DFT results

iron monoarsenide (space group Fm-3m) | AM05 (remark: not the ground state) | calculated band gap: 0.00 eV; vs observed: FeAs (Pnma): band gap = 0 eV (metallic, no gap)
SrTiGeO5 (space group P21/c), +1.2% biaxial strain in the (001) plane | MACE-MPA-0+D3(BJ) (machine-learned potential) | energy relative to the unstrained cell: 2.503 meV/atom | mean in-plane stress, positive in tension: 2.517 GPa
Co4Hf4Ge7 (space group I4/mmm), +1% biaxial strain in the (001) plane, other dimensions held | PBE (remark: doubtful: the average over energy may be far from the value at the Fermi level itself, and can even change the other way) | density of states within about 0.4 eV of the Fermi level: 0.573 states/eV per atom
MgCdZnO3 (space group Cm), +3% biaxial strain in the (001) plane, other dimensions held | PBE | mean in-plane stress, positive in tension: 6.136 GPa
CrMnB8 (space group C2/m) | PBE | volume: 7.4 Å³/atom
KCd4P3 (space group R-3m), -3% biaxial strain in the (0001) plane | PET-OMAD-S (machine-learned potential) | energy relative to the unstrained cell: 17.17 meV/atom | mean in-plane stress, positive in tension: -4.043 GPa
TiMo (space group Cmmm) | PBE | lattice constant a: 3.178 Å | lattice constant b: 4.663 Å | lattice constant c: 4.304 Å | density: 7.487 g/cm³ | mean distance to the nearest neighbour: 2.675 Å
GaAlNAs (space group P3m1), -1.6% biaxial strain in the (0001) plane | PET-MAD-S 1.6 (machine-learned potential) | volume: 15.7 Å³/atom
ordered AlP0.8As0.2 (space group I-4) | HSE06@PBE | calculated band gap: 2.25 eV
face-centered cubic cobalt metal | PBE | net moment: 1.67 μB/atom; vs observed: saturation moment per atom = 1.7 μB (close-packed cubic)
In3AlO6 (space group R3) | RPBE (remark: doubtful) | hole mass (harmonic mean over directions): 2.432 m_e
VCrSi4 (space group P2) | PBE | energy of formation: -0.41 eV/atom
K3GaO3 (space group C2/m) | HSE06@PBE | calculated band gap: 4.44 eV
InGa5P3As3 (space group P3m1) | PBE (remark: without LO-TO splitting) | top optical phonon: 360 cm-1
ordered Ge0.125Si0.875C (space group P3m1) | SevenNet-0 (machine-learned potential) (remark: without LO-TO splitting) | top optical phonon: 844 cm-1
LaTa3O9 (space group C2/m), +1.6% uniaxial strain along [001] | SevenNet-0 (machine-learned potential) | energy relative to the unstrained cell: 1.869 meV/atom | uniaxial stress, positive in tension: 2.640 GPa
AuMn2VO4 (space group Pmmm) | LDA | net moment: 1.30 μB/atom
ordered Hf0.75Zr0.25O2 (space group Pmm2), +1.6% biaxial strain in the (100) plane | PBEsol | lattice constant a: 3.517 Å | lattice constant b: 7.235 Å | lattice constant c: 5.224 Å | density: 9.428 g/cm³ | mean distance to the nearest neighbour: 2.054 Å | shortest distance from O to its first shell of neighbours: 2.043 Å
VWS4 (space group Cm) | optB86b-vdW (remark: doubtful: it includes the strain energy of another functional's geometry) | energy of formation: -1.01 eV/atom
Li2PdO2 (space group Immm), -2.25% uniaxial strain along [010], other dimensions held | PBEsol | lowest optical phonon at the zone centre (negative if imaginary): 216.6 cm⁻¹ | mean electronic relative permittivity: 5.540
CoZn5O6 (space group P3m1) | rigid-ion Morse (force field) | volume: 11.7 Å³/atom
Sc2Al2C2Sn (space group R3m) | r2SCAN | volume: 17.4 Å³/atom
Pb5S2Se2Te (space group R-3m) | PW91 (remark: doubtful) | mean electron mass: 0.13 m_e
Cs4SeS4 (space group P-43m), +3% biaxial strain in the (111) plane | PBEsol | lattice constant a: 6.993 Å | density: 3.595 g/cm³ | mean distance to the nearest neighbour: 2.877 Å | shortest distance from Cs to its first shell of neighbours: 3.434 Å | longest distance from Cs to its first shell of neighbours: 3.768 Å | strain normal to the (111) plane: -2.780 %
NiSnNb2O8 (space group C2/m) | PET-OMat-S (machine-learned potential) | volume: 14.2 Å³/atom
ZrW2N3 (space group P-3m1) | optB88-vdW | volume: 10.8 Å³/atom
tin(II) selenide (space group Fm-3m), on the lattice of GeSe | LDA | shear modulus (Hill average): 34.10 GPa | Young's modulus (Hill average): 93.99 GPa | elastic constant C11: 326.9 GPa | elastic constant C12: 29.11 GPa | elastic constant C44: 3.86 GPa | Poisson's ratio (Hill average): 0.378; vs observed: unstrained SnSe (α, Pnma): shear modulus = 16 GPa, Young's modulus = 39 GPa, Poisson's ratio = 0.22
ZrSSe (space group P3m1) | GW (G₀W₀@PBE) | calculated smallest direct gap: 2.033 eV
Zr6PtGa2 (space group P-62m) | SevenNet-0 (machine-learned potential) | elastic constant C44: 4.82 GPa | Poisson's ratio (Hill average): 0.462 | longitudinal speed of sound in a polycrystal: 3.795 km/s | transverse speed of sound in a polycrystal: 1.013 km/s | elastic Debye temperature: 124.8 K
yttrium orthoniobate (space group P-4m2) | TPSS (remark: doubtful) | mean electron mass: 0.60 m_e
SrCaTi2O6 (space group I-42m), -3.6% biaxial strain in the (001) plane, other dimensions held | r2SCAN | calculated band gap: 2.85 eV
ordered Hf0.5Zr0.5O2 (space group I-4m2), +3% shear strain between [110] and [001] | vdW-DF-cx | energy relative to the unstrained cell: 0.847 meV/atom | shear stress: 0.642 GPa